{"formula": "orthorhombic PtSi", "sg": "Pnma", "case": "(010) surface, 7.2 Å film", "xc": "GGA-PBEsol", "mean distance to the nearest neighbour [Å]": 2.369, "distance between the film's outermost nuclei [Å]": 5.384, "shortest distance between two atoms [Å]": 2.341}
{"formula": "tantalum silicide (TaSi₂)", "sg": "I4/mmm, no. 139", "xc": "GGA-PBEsol", "lattice constant a [Å]": 3.259, "lattice constant c [Å]": 8.168, "density [g/cm³]": 9.078, "mean distance to the nearest neighbour [Å]": 2.670, "shortest distance between two atoms [Å]": 2.663, "experiment": "TaSi2 (P6222): density 9.1 g/cm³ (ceramic, 298 K)"}
{"formula": "Ga₃P₂Sb", "sg": "Imm2, no. 44", "case": "(010) slab, d_slab = 12.2 Å", "xc": "HSE", "ionization energy [eV]": 4.93}
{"formula": "zincblende AlAs", "case": "(110) slab, d_slab = 4.0 Å", "xc": "r2SCAN+D3(BJ)", "surface energy [J/m²]": 0.81}
{"formula": "MgAg intermetallic", "sg": "R3̄m, no. 166", "case": "(101̄0) slab, d_slab = 6.1 Å", "xc": "GGA-PBEsol", "work function [eV]": 3.79}
{"formula": "cobalt nickel silicide (CoNiSi₂)", "sg": "Pmn2₁, no. 31", "case": "zinc incorporated on the nickel sublattice, dopant: Zn, 25%", "xc": "r²SCAN", "density of states within about 0.4 eV of the Fermi level [states/eV per atom]": 0.306}
{"formula": "huebnerite MnWO₄", "case": "(001) slab, d_slab = 7.5 Å", "xc": "PW91", "ionization energy [eV]": 5.21}
{"formula": "Na₂SO₄ (V)", "case": "(001) slab, d_slab = 6.2 Å", "xc": "GGA-PBE", "calculated band gap [eV]": 4.60}
{"formula": "monoclinic HfO₂", "case": "(010) slab, d_slab = 7.8 Å", "xc": "SevenNet-0 (machine-learned potential)", "surface energy [J/m²]": 2.31}
{"formula": "CaTiB₄C₄", "sg": "P4/m, no. 83", "case": "neutral boron antisite on the carbon site, 40-atom simulation cell, with respect to the elemental phases", "xc": "GGA-PBEsol", "formation energy [eV]": 1.05}
{"formula": "CuRh₂N₂Cl₂", "sg": "R3m, no. 160", "case": "neutral copper antisite on the rhodium site (site 2 of 2), calculated in a cell of 28 atoms", "xc": "GGA-PBEsol", "mean outward shift of the defect site's first shell of neighbours [Å]": 0.127, "largest shift of a host atom [Å]": 0.128}
{"formula": "Al2NP", "sg": "P3m1", "case": "(11-20) surface, 5.2 Å film", "xc": "GGA-PBE", "ionization energy [eV]": 5.38}
{"formula": "C54 TiSi₂", "case": "(010) slab, d_slab = 6.2 Å", "xc": "revPBE", "density of states within about 0.2 eV of the Fermi level [states/eV per atom]": 0.601}
{"formula": "alpha-cristobalite SiO₂", "sg": "P4₃2₁2, no. 96", "xc": "HSE06@PBE", "calculated smallest direct gap [eV]": 7.433, "experiment": "SiO2 (P42/mnm): optical gap 8.75 eV (single crystal, 290 K, optical absorption threshold)"}
{"formula": "SrF2", "case": "(111) film, about 10 Å thick", "xc": "r²SCAN", "electron affinity [eV]": 0.87}
{"formula": "ordered Zr₀.₂₅Hf₀.₇₅O₂", "sg": "C222, no. 21", "xc": "LDA+U", "electron effective mass [electron masses]": 0.60}
{"formula": "Bi2SSeTe", "sg": "R3m", "case": "sheet, 2 layers", "xc": "HSE06@PBE", "calculated band gap [eV]": 0.81}
{"formula": "CoCu", "sg": "C2/m", "case": "(100) surface, 12.1 Å film", "xc": "AM05", "density of states within about 0.2 eV of the Fermi level [states/eV per atom]": 0.923, "spin polarisation near the Fermi level [%]": -62.09, "largest spin moment on one atom [μB]": 1.610}
{"formula": "TaSSe", "sg": "P6₃mc, no. 186", "case": "nanosheet, 4 monolayers", "xc": "PBE+D3(BJ)", "density of states within about 0.2 eV of the Fermi level [states/eV per atom]": 0.765}
{"formula": "platinum gold tin germanide (PtAuSn₃Ge₅)", "sg": "P1, no. 1", "xc": "GGA-PBEsol", "mean distance from Ge to its 4 nearest neighbours [Å]": 2.704}
{"formula": "zirconium phosphide (ZrP₂)", "sg": "Pnma, no. 62", "xc": "GGA-PBE", "remark": "doubtful: it includes the strain energy of another functional's geometry", "formation energy [eV per atom]": -1.00}
{"formula": "indium gallium aluminum phosphide (In₂GaAl₂P₅)", "sg": "Cm, no. 8", "xc": "GGA-PBE", "calculated band gap [eV]": 1.13}
{"formula": "benitoite-type BaTiSi₃O₉", "case": "neutral native barium interstitial, calculated in a cell of 28 atoms", "xc": "B3LYP", "calculated gap between filled and empty levels [eV]": 1.599}
{"formula": "Pd₂Pt₂SiGe₃", "sg": "I4mm, no. 107", "xc": "PET-OMAD-S (machine-learned potential)", "bulk modulus [GPa]": 153}